Calculated properties

crystal  symmetry  case  method  static dielectric constant  measured
Mg3HfZr2N6  C2/m, #12  -  GGA-PBEsol  47.1  -
M'-type YTaO4  -  (010) in-plane biaxial strain of -1.5%, no out-of-plane cell relaxation  r²SCAN  14.7  -
ordered Cs0.5Rb0.5I0.25Br0.75  Cm, #8  -  GGA-PBEsol  5.6  -
tetragonal ZnP2  -  -  GGA-PBEsol  11.1  ZnP2 (P21/c): static permittivity 9.3 (along c)